First-principles data

Q: What does PBEsol give for NiCu2 (Fm-3m)?
A: The average volume per atom is 13 Å^3/atom.

Q: What does SCAN give for AuAg intermetallic (Pm-3m) (remark: doubtful: it includes the strain energy of another functional's geometry)?
A: The total-energy difference E − E_R-3m is 3.58 meV per atom.

Task: estimate the PBEsol result for Fe3Co4PtPd4 intermetallic (Pmm2) (under biaxial strain of -2.25% in the (010) plane).
Answer: length of lattice vector a 3.625 Å, unit-cell parameter b 3.811 Å, c-axis lattice parameter 10.73 Å, density 11.47 g/cm3, mean nearest-neighbour (NN) spacing 2.529 Å and shortest Pd–neighbor distance in the first coordination shell 2.493 Å

Task: estimate the PBEsol result for KLiTe2 (P63/mmc).
Answer: density 3.704 g/cm3, mean nearest-neighbour (NN) spacing 3.010 Å, length of lattice vector a 4.878 Å, c-axis lattice parameter 13.10 Å and d_avg (Te site to first-shell neighbours) 2.754 Å

Q: What does PBEsol give for double perovskite Ba2CaTeO6 (3 GPa)?
A: The length of lattice vector a is 8.329 Å, the density is 6.189 g/cm3, the mean nearest-neighbour (NN) spacing is 2.164 Å, the shortest Ca–neighbor distance in the first coordination shell is 2.234 Å, the maximum distance from Ca to its first-shell neighbors is 2.234 Å and the volume change is -2.402 %.
As measured, Ba2CaTeO6 (cubic double perovskite (elpasolite type), Fm-3m) at ambient pressure has a = 8.354 Å (single crystal, 293 K, single-crystal X-ray diffraction). As measured, Ba2CaTeO6 (perovskite-type, Fm-3m) at ambient pressure has a density of 6.04 g/cm³ (X-ray density).

Task: estimate the LDA result for copper oxide (CuO) (P42/mmc) (under biaxial strain of -1.5% in the (001) plane).
Answer: average volume per atom 10 Å^3/atom
Measurements on unstrained CuO (C2/c) find a volume of 10.13 Å³/atom (diffraction).

Q: What does SCAN give for ordered Sn0.25Si0.75 (C2)?
A: The DOS near EF (about ±0.2 eV) is 0.142 states/eV per atom.

Task: estimate the GW (G₀W₀@PBE) result for zinc-blende SnC (F-43m).
Answer: calculated electronic band gap 1.0 eV

Q: What does PET-OMAD-S (machine-learned potential) give for CsSnCl2Br (P4/mmm)?
A: The average volume per atom is 35 Å^3/atom.

Q: What does PET-OMat-S (machine-learned potential) give for RhCo4Ni2 intermetallic (R3m) (under biaxial strain of +3% in the (0001) plane)?
A: The average volume per atom is 12 Å^3/atom.

Q: What does HSE06@PBE give for a 2D sheet of Br1 In2 P1 (ε_biax = -1.2% in plane)?
A: The calculated lowest direct bandgap is 1.555 eV.

Task: estimate the PW91 result for ordered Si0.5Ge0.5 (Pm) (uniaxially strained by +0.8% along [010]) (remark: doubtful: the gap is so narrow that the bands may be inverted).
Answer: electron band mass 0.13 m₀

Q: What does PBE give for C4 Ge2 Si5 Sn1 (P3m1) (uniaxially strained by -2.4% along [1-100])?
A: The length of lattice vector a is 3.352 Å, the c-axis lattice parameter is 17.55 Å, the density is 4.342 g/cm3, the mean nearest-neighbour (NN) spacing is 1.987 Å, the shortest Sn–neighbor distance in the first coordination shell is 2.120 Å and the maximum distance from Sn to its first-shell neighbors is 2.126 Å.

Q: What does SevenNet-l3i5 (machine-learned potential) give for cubic ZnIn2S4 (Fd-3m)?
A: The average volume per atom is 22 Å^3/atom.
When ZnIn2S4 (Fd-3m) is measured, the volume is 21.21 Å³/atom (diffraction).

Q: What does r²SCAN give for ordered Ga0.5Al0.5As (Pmn21)?
A: The calculated electronic band gap is 1.7 eV.

Q: What does SevenNet-l3i5 (machine-learned potential) give for C1 O4 Sn1 (Cc)?
A: The lowest zone-center optical phonon frequency (negative if imaginary) is 42.75 cm-1.

Task: estimate the PET-OMAD-S (machine-learned potential) result for Mg4SSeTe2 (I4/mmm).
Answer: ΔHf -1.1 eV atom⁻¹

Task: estimate the PBEsol result for Hf1 O4 Si1 (P-6m2) (under biaxial strain of -3% in the (0001) plane) (remark: without LO-TO splitting).
Answer: ω_max(Γ) 1189 cm-1
In the lab, unstrained Hf1 O4 Si1 (I41/amd) shows a highest zone-centre phonon of 1018 cm⁻¹ (Raman spectroscopy).

Q: What does r²SCAN give for Hf1 O8 Si2 Ti1 (Pmmm) (under biaxial strain of -3% in the (010) plane)?
A: The length of lattice vector a is 2.800 Å, the unit-cell parameter b is 6.382 Å, the c-axis lattice parameter is 6.211 Å, the density is 6.142 g/cm3, the mean nearest-neighbour (NN) spacing is 1.818 Å and the shortest Ti–neighbor distance in the first coordination shell is 1.829 Å.

Q: What does r²SCAN give for a 2D sheet of S1 Se5 Sn3 (ε_biax = +2% in plane) (remark: doubtful)?
A: The electron band mass is 0.35 m₀.

Q: What does MACE-MPA-0 (machine-learned potential) give for yttrium gallium nitride (YGaN2) (R-3m)?
A: The C11 is 244.2 GPa, the C12 is 135.4 GPa, the C13 is 78.04 GPa, the C33 is 275.2 GPa and the C44 is 48.50 GPa.

Q: What does optB88-vdW give for InBN2 (Cmm2) (remark: doubtful: the gap is so narrow that the bands may be crossed or inverted)?
A: The calculated lowest direct bandgap is 0.122 eV.

Task: estimate the PBE result for Co2NiSn6 (P-3m1) (remark: doubtful: it includes the strain energy of another functional's geometry).
Answer: ΔHf 0.0 eV atom⁻¹

Q: What does PBEsol give for B20 RuGe (P213) (+0.75% biaxial strain in the (001) plane)?
A: The strain energy is 1.190 meV per atom and the average in-plane stress (σxx + σyy)/2 (tensile > 0) is 1.822 GPa.

Q: What does RPBE give for GeS (P63/mmc)?
A: The DOS near EF (about ±0.4 eV) is 0.107 states/eV per atom.

Q: What does PET-OMat-S (machine-learned potential) give for Cu3Au-type MnNi3?
A: The polycrystalline shear modulus in the Voigt-Reuss-Hill approximation is 90.45 GPa, the VRH Young's modulus is 232.0 GPa, the C11 is 246.6 GPa, the C12 is 143.7 GPa and the C44 is 131.9 GPa.

Task: estimate the PBEsol result for BeHg3O4 (I-42m).
Answer: average volume per atom 14 Å^3/atom

Q: What does EAM (force field) give for ZrTi2 (P6/mmm) (+0.5% biaxial strain in the (0001) plane)?
A: The strain energy is 0.704 meV per atom and the average in-plane stress (σxx + σyy)/2 (tensile > 0) is 1.139 GPa.

Task: estimate the PBE+D3(BJ) result for Hf1 Se1 Te1 (P3m1) (uniaxially strained by +2% along [11-20]).
Answer: average transverse strain -0.357 %

Task: estimate the MACE-MPA-0 (machine-learned potential) result for CuCo2Ni (P4/mmm).
Answer: average volume per atom 11 Å^3/atom

Task: estimate the PBE result for Al1 B1 N2 (P-4m2).
Answer: calculated electronic band gap 3.1 eV

Task: estimate the SevenNet-0 (machine-learned potential) result for a 2D sheet of tin bismuth telluride (SnBi2Te4).
Answer: average two-dimensional elastic modulus E2D 39.69 N/m